Compound; Symmetry; Case; observed; Functional; Remark; Result
YSc2InN4; I-4m2, tetragonal; -; -; PET-OMat-S (machine-learned potential); -; wavenumber of the lowest-lying optical phonon at the Brillouin zone centre (negative if imaginary) 116.5 cm^-1
ZrS3; P2_1/m, monoclinic; -; -; PET-OMat-S+D3(BJ) (machine-learned potential); -; volume per atom 20.1 A^3/atom
Ca2Ge; Fm-3m; -; -; DFT (PBEsol); -; "Hill-averaged Poisson ratio 0.228; aggregate compressional wave velocity VP 5.003 km/s; polycrystalline transverse sound velocity 2.970 km/s; Debye temperature (elastic) 315.1 K"
Ba3LaTa3O12; R3m, rhombohedral; -; -; DFT (PBEsol); -; formation enthalpy -3.14 eV per atom
Hf4WC5; R-3m, rhombohedral; -0.5% isotropic strain within the (0001) plane; -; MACE-MPA-0 (machine-learned potential); -; volume per atom 12.0 A^3/atom
Mg4Zn3O7; R-3m; -1.5% uniaxial strain along [1-100]; -; DFT (PBEsol); -; volume per atom 9.4 A^3/atom
ordered Sc0.5Al0.5N; P4/mmm, tetragonal; +0.8% isotropic strain within the (110) plane; -; DFT-LDA; -; electron band mass 0.18 mₑ
SrCaHfAlO6; F-43m; -4.5% biaxial strain in the (001) plane; -; DFT (PBE); -; volume per atom 11.6 A^3/atom
FePtNi6; P4/mmm, tetragonal; [100], [001] shear strain component = +1.12%; -; DFT (PBEsol); -; "mean density of states in a window of roughly ±0.2 eV centred on EF 1.229 states/eV per atom; spin polarisation near the Fermi level -61.95 %; maximum site-projected spin moment 2.802 μB; elastic strain energy 0.601 meV atom⁻¹; shear stress component 1.558 GPa"
InAl2P3; P3m1, trigonal; keeping the InAl2As3 lattice; -; HSE06 hybrid DFT; -; calculated Eg^dir 1.802 eV
Cd3Hg2S2Te3; Cm; -; -; PBE+D3(BJ); -; volume per atom 31.1 A^3/atom
ordered NbW0.5Mo0.5; Cmm2, orthorhombic; uniaxial ε_[100] = +1.6%, ε⊥ = 0; -; DFT (PBE); -; "mean NN distance 2.764 Å; minimum distance from Mo to its nearest neighbors 2.719 Å; longest Mo–X distance (X = first-shell neighbor) 3.278 Å"
Fe7Sn4; P-6m2; -; -; PET-OMat-S (machine-learned potential); -; formation enthalpy 0.15 eV per atom
ordered Sn2.5Si0.5Pb2; R3m, rhombohedral; -; -; SevenNet-l3i5 (machine-learned potential); "doubtful: it relaxed to a cell whose proportions differ from the given one's by over 8%; without LO-TO splitting"; maximum zone-center phonon frequency (no LO-TO splitting) 287 cm^-1
TiSnS4; Imma, orthorhombic; under biaxial strain of +1.5% in the (100) plane, other dimensions fixed; -; PET-OMAD-S (machine-learned potential); -; "elastic strain energy 2.867 meV atom⁻¹; average in-plane normal stress (+ tensile, − compressive) 1.409 GPa"
AlGaN2; P3m1; on the lattice of AlInN2; -; GW (G0W0@PBE); -; calculated Eg^dir 2.549 eV
Mn3Cd3O8; C2/m, monoclinic; -; -; DFT (PBEsol); -; "minimum distance from O to its nearest neighbors 1.909 Å; longest O–X distance (X = first-shell neighbor) 2.271 Å"
phenacite-type Ge3N4; -; +3% isotropic strain within the (0001) plane; -; r2SCAN meta-GGA; -; calculated Eg^dir 1.883 eV
FeNiTi2O6; R3, rhombohedral; -; -; PET-OMat-S (machine-learned potential); without LO-TO splitting; maximum zone-center phonon frequency (no LO-TO splitting) 675 cm^-1
Ir6MoSi6; P6/mmm; -; -; DFT (PBEsol); -; total magnetic moment per atom 0.08 μ_B/atom
HfSSe; P3m1; -; -; PBE+D3(BJ); -; volume per atom 23.0 A^3/atom
LaAl7N8; P4/mmm; on the lattice of InAl7N8; -; DFT (PBEsol); -; mean density of states in a window of roughly ±0.4 eV centred on EF 0.078 states/eV per atom
CoPtPdNi; Pm, monoclinic; +1% isotropic strain within the (001) plane; -; DFT (PBEsol); -; volume per atom 12.9 A^3/atom
wurtzite GaN; P63mc; -; volume = 11.52 Å³/atom (diffraction); DFT (PBE); -; volume per atom 11.8 A^3/atom